Compound  Symmetry  Functional  Remark  Result  expt.
LiSbSe2  C2/c  r²SCAN+rVV10  -  formation energy -0.7 eV per atom  -
Li2CoF4  No. 1  r²SCAN  the magnetic order is undecided  magnetic moment 0.2 μB per atom  -
FeO  No. 15  HSE  -  largest atomic moment 3.39 μB; magnetisation 0.00 T  FeO (Fm-3m): ordered moment = 4.03 μB (for Fe, for the composition Fe₀.₉₉O, at 8 K, by neutron diffraction, on a powder)
CaHgI3  No. 162  r²SCAN+rVV10  -  formation energy -1.1 eV per atom  -
Fe3Co4Ga  R-3m  r²SCAN  -  volume 11 Å³ per atom  -
Er3Ni2Al2Si2  No. 38  r²SCAN  4f moments left out  magnetic moment 0.0 μB per atom  -
Cu2Mn3Te4  I-42m  r²SCAN+rVV10  -  largest atomic moment 4.26 μB; magnetisation 0.00 T; lead of parallel spins over the best other order -230 meV per magnetic atom  -
Cs2CrBr4  No. 64  r²SCAN+U+rVV10  -  density 4.19 g/cm³; energy above competing phases -1 meV/atom  -
Bi2ZnTiO6  No. 99  HSE06+D3  -  volume 13 Å³ per atom  -
RhO(OH)  No. 31  PBE+D3  -  formation energy -0.9 eV per atom  -
KAu2SbP2  No. 15  r²SCAN+rVV10  -  bulk modulus 53 GPa  -
LiNi2P2  No. 139  r²SCAN  -  volume 13 Å³ per atom  volume = 13.04 Å³/atom (diffraction)